Computed values

A neutral vacant Ge site (site 4 of 6) in SnGe<sub>6</sub>Si<sub>3</sub> (R3m) (vs. pure elements, 30 atoms/cell) was studied in PBE (remark: doubtful: it relaxed to a cell whose proportions differ from the given one's by over 8%), where its formation energy equals 2.51 eV.
Sb<sub>2</sub>SeS<sub>2</sub> (Pnma) was studied in PBE+D3(BJ), where its ρ equals 5.273 g/cc, its average distance from each atom to its closest neighbor equals 2.575 Å, its cell parameter a equals 11.41 Å, its b lattice parameter equals 3.887 Å, its c-axis lattice parameter equals 10.98 Å and its mean Se NN distance equals 2.712 Å. In experiments on it, a = 11.527, b = 3.882, c = 11.379 Å (300 K, powder XRD, on the paper's own axes).
A 2D sheet of 3R-niobium(IV) sulfide (1-layer-thick film) was studied in LDA, where its N(E) within ~0.2 eV of E<sub>F</sub> equals 0.855 states/eV per atom.
Within PBE, a Zn dopant on a Ni site (site 3 of 3) in CuNiS<sub>2</sub> (P3m1) (substituted fraction x = 1/9) (remark: doubtful: it includes the strain energy of another functional's geometry) is found to have a substitution energy of -0.37 eV.
A 2D sheet of vulcanite (cupric telluride) (Pmmn) (2 layers thick) was studied in PBE+D3(BJ), where its cleaving energy equals 0.67 J m⁻².
Within optB88-vdW, the (001) facet of elemental silicon (film thickness: 9.6 Å, termination: H) is found to have an EA of 3.72 eV.
A Cd dopant on an In site in InGa<sub>3</sub>Te<sub>4</sub> (P3m1) (substituted fraction x = 1/4) was studied in PBE+D3(BJ) (remark: doubtful), where its N(E) within ~0.4 eV of E<sub>F</sub> equals 0.119 states/eV per atom.
Within PBEsol, ZrSiGeO<sub>6</sub> (P2) is found to have an electron band mass of 0.75 mₑ.